DFT results

Compound	Space group	Case	lab value	Method	Result
Sc4YInN6	C2/m	-	-	DFT-PBEsol	formation energy -1.64 eV/atom
LaB6	Pm-3m	-	volume = 10.26 Å³/atom (diffraction)	optB88-vdW	volume 10.3 Å³/atom
HfTiVN3	P-3m1	on the lattice of HfTiNbN3	-	DFT-PBEsol	theoretical band gap 0.00 eV
TiGe2	Immm	-	-	DFT-PBE	formation energy -0.27 eV/atom
TiSiC2	P3m1	-2.4% biaxial strain in the (0001) plane	-	RPBE	hole mass (harmonic mean over directions) 0.633 m_e; energy relative to the unstrained cell 15.09 meV/atom; mean in-plane stress, positive in tension -8.228 GPa
Sn2Ge2SSe3	Pm	-1% biaxial strain in the (001) plane	-	r²SCAN+rVV10	energy relative to the unstrained cell 1.500 meV/atom; mean in-plane stress, positive in tension -0.879 GPa
Nb4AsP3	C2	+0.8% biaxial strain in the (001) plane	-	SevenNet-0 (machine-learned potential)	volume 16.9 Å³/atom
rutile VO2	P42/mnm	-2.4% uniaxial strain along [001]	unstrained VO2 (rutile, P42/mnm): a = 4.53, c = 2.869 Å (tetragonal high-temperature phase); unstrained VO2 (tetragonal, P42/mnm): density = 4.65 g/cm³ (theoretical density)	DFT-PBE	lattice constant a 4.621 Å; lattice constant c 2.774 Å; density 4.649 g/cm³; mean distance to the nearest neighbour 1.911 Å; shortest distance from O to its first shell of neighbours 1.911 Å; longest distance from O to its first shell of neighbours 1.954 Å
ThRu2Ge2	I4/mmm	-	-	AM05	formation energy -0.70 eV/atom
cubic perovskite CsMnF3	-	on the lattice of CsCdF3	-	DFT-PBEsol	net magnetic moment 1.00 μB/atom
Sc3Tl	Pm-3m	-	-	LDA+U	volume 21.3 Å³/atom
TaSiAs	P4/nmm	+1% biaxial strain in the (001) plane	-	DFT-PBEsol	theoretical band gap 0.00 eV